crystal & symmetry & method & remark & highest-frequency Γ mode without LO–TO splitting [cm⁻¹] & experiment \\
\hline
Sc₂WO₆ (scandium tungsten oxide) & P-31m & r2SCAN & without LO-TO splitting & 846 & - \\
KB₅C & Pm & r2SCAN & without LO-TO splitting & 1255 & - \\
Cs₂LiTlF₆ (cesium lithium thallium fluoride) & Fm-3m & PBEsol & without LO-TO splitting & 425 & - \\
Ga3IrTeS2 & Cm & r²SCAN+rVV10 & without LO-TO splitting & 344 & - \\
KI₃Cl₂ & P2₁/m & r²SCAN+rVV10 & without LO-TO splitting & 251 & - \\
YB3O6 & Pca21 & r²SCAN+rVV10 & without LO-TO splitting & 1336 & - \\
intermetallic Hf₂Au₂GaAl & P-4m2 & HSE06 & without LO-TO splitting & 288 & - \\
KNa₂BAs₂ & I4/mmm & r²SCAN+rVV10 & without LO-TO splitting & 1037 & - \\
KNa₂B₃O₆ & P2₁/c & r2SCAN & without LO-TO splitting & 1574 & - \\
RbB₂F₇ & C2 & r²SCAN+rVV10 & without LO-TO splitting & 1234 & - \\
TlI₃ (thallium iodide) & R-3m & r²SCAN+rVV10 & without LO-TO splitting & 125 & - \\
CsLuMo₂O₈ (cesium lutetium molybdenum oxide) & P-3m1 & r2SCAN & without LO-TO splitting & 975 & - \\
ZnAl₂O₄ spinel & Fd-3m & r2SCAN & without LO-TO splitting & 781 & highest zone-centre phonon 758 cm⁻¹ (single crystal, Raman) \\
Pb₂MgF₆ (lead magnesium fluoride) & Aea2 & r2SCAN & without LO-TO splitting & 499 & - \\
cubic K2SiF6 & Fm-3m & r2SCAN & without LO-TO splitting & 733 & highest zone-centre phonon 722 cm⁻¹ (cubic, powder, infrared and INS) \\
LiAlMo₂O₈ (lithium aluminum molybdenum oxide) & P2 & r2SCAN & without LO-TO splitting & 915 & - \\
TlBiGe2Se6 & P1 & r²SCAN+rVV10 & without LO-TO splitting & 298 & - \\
demicheleite-(Cl) (BiSCl) & - & r²SCAN+rVV10 & without LO-TO splitting & 291 & - \\
LuAlF6 & R-3 & r2SCAN & without LO-TO splitting & 652 & - \\
LiNbS2 & R3m & r2SCAN & without LO-TO splitting & 401 & - \\
LiSrLaCl₆ (lithium strontium lanthanum chloride) & P3 & r²SCAN+rVV10 & without LO-TO splitting & 247 & - \\
AgCuS (silver copper sulfide) & Cmcm & r2SCAN & without LO-TO splitting & 303 & - \\
Li₃TlF₆ (lithium thallium fluoride) & P-3c1 & r2SCAN & without LO-TO splitting & 556 & - \\
TiNF & P4/nmm & r²SCAN+rVV10 & without LO-TO splitting & 686 & - \\